Benchmark for C4H7N3O4S (P21/c)

### Volume
| source | value | notes |
|---|---|---|
| measured | 9.78 Å³/atom | 293 K, diffraction |
| r2SCAN+rVV10 | 9.09 Å³/atom | calculated |